DFT results

DFT (r2SCAN) predicts that Sr3SiH2 (space group Cmcm) has an average volume per atom of 25.3 Å^3/atom.
DD-r2SCANH predicts that At₃P (space group No. 148) (at the lattice parameters of AsAt₃) has a theoretical minimum direct band gap of 2.018 eV.
DFT (r2SCAN) predicts that AgMoRu₅W (space group No. 38) has a lattice parameter a of 4.383 Å, a unit cell dimension b of 5.536 Å, a unit-cell parameter c of 9.481 Å, a density of 12.89 g/cc, a mean distance to the closest neighbouring atom of 2.678 Å and a min. Ru–1NN distance of 2.643 Å.
EAM (force field) gives CoPd₂Pt₄ (space group No. 160) a frequency of the lowest Γ-point optical mode (negative values denote imaginary frequencies) of 35.21 1/cm.
SG4 gives Pd₃Si (space group No. 221) a density of states N(E) averaged over approximately EF ± 0.2 eV of 0.297 states/eV per atom, a ⟨vF⟩ of 2.370 10⁵ m/s, a Voigt–Reuss–Hill shear modulus of 76.23 GPa, a modulus of elasticity (Hill average) of 204.2 GPa, an elastic tensor component C11 of 281.9 GPa and an elastic tensor component C12 of 176.4 GPa.
PET-OMat-S (machine-learned potential) gives Fe₃Mn (space group No. 187) an E_form of 0.04 eV atom⁻¹.
DFT-PBEsol gives CuPd₅ (space group No. 189) a bulk elastic modulus of 196 GPa.
DFT (r2SCAN) gives CuNi₂Sn₂ (space group No. 156) an E_form of -0.15 eV atom⁻¹.
MACE-MPA-0 (machine-learned potential) gives CoGeMo (space group No. 62) an E_form of -0.18 eV atom⁻¹.
MEAM (force field) gives CoNi₅ (space group No. 10) (+0.5% (100) biaxial strain) an average volume per atom of 11.0 Å^3/atom.
DFT-PBEsol gives ordered Ta₀.₂₅Nb₀.₇₅N (space group No. 11) a density of states N(E) averaged over approximately EF ± 0.4 eV of 0.387 states/eV per atom.
rev-vdW-DF2 predicts that AsHf₆Sn₂ (space group No. 189) (remark: doubtful: it includes the strain energy of another functional's geometry) has an E_form of -0.47 eV atom⁻¹.
DFT-PBEsol gives Co8Mn3AlGa4 (space group Pm-3m) a magnetization M of 0.77 μ_B/atom.
Measurements on unstrained CuO2Sc (3-layer polytype, R-3m) find an optical gap of 3.88 eV (powder, UV-vis absorption spectra). hybrid DFT (HSE06) predicts that delafossite CuO₂Sc (space group No. 166) (+4.5% (0001) biaxial strain) has a theoretical E_gap of 3.61 eV.
DFT (r2SCAN) predicts that AuMn₂RuSb₂ (space group No. 115) has an E_form of -0.21 eV atom⁻¹.
DFT (r2SCAN) gives C₃HfNbW (space group No. 156) (at the lattice parameters of TiWNbC₃) a theoretical E_gap of 0.00 eV.
DD-PBE0 gives AlPSeZn (space group No. 160) a theoretical E_gap of 2.98 eV.
DFT-PBEsol predicts that Mg3Cd2BeSe6 (space group P3m1) has an E_form of -0.86 eV atom⁻¹.
HSE06+D3 gives CTe₂ (space group No. 62) a lattice parameter a of 9.347 Å, a unit cell dimension b of 7.520 Å, a unit-cell parameter c of 6.495 Å, a density of 3.888 g/cc and a mean distance to the closest neighbouring atom of 1.898 Å.
SevenNet-l3i5 (machine-learned potential) gives Ca₂O₄Ti (space group No. 91) an elastic tensor component C44 of 60.32 GPa, a ν (Hill average) of 0.341, a polycrystalline longitudinal sound velocity of 7.037 km/s, a polycrystalline transverse sound velocity of 3.457 km/s and a Debye temperature (elastic) of 480.9 K.
DFT-PBEsol predicts that AgAu (space group No. 129) (remark: doubtful) has a ⟨vF⟩ of 10.29 10⁵ m/s.
DFT-PBEsol predicts that Mg2CdAs2O8 (space group P-1) has an electron effective mass of 0.38 m_0.
PET-OMat-S (machine-learned potential) predicts that In₂S₂Se (space group No. 109) has a Voigt–Reuss–Hill shear modulus of 3.84 GPa, a modulus of elasticity (Hill average) of 10.73 GPa, an elastic tensor component C11 of 29.01 GPa, an elastic tensor component C12 of 16.29 GPa, an elastic tensor component C13 of 9.18 GPa and an elastic tensor component C33 of 30.38 GPa.
hybrid DFT (HSE06) gives Sc3CrN4 (space group P2/c) (remark: not the ground state) a maximum local spin moment of 2.851 μ_B.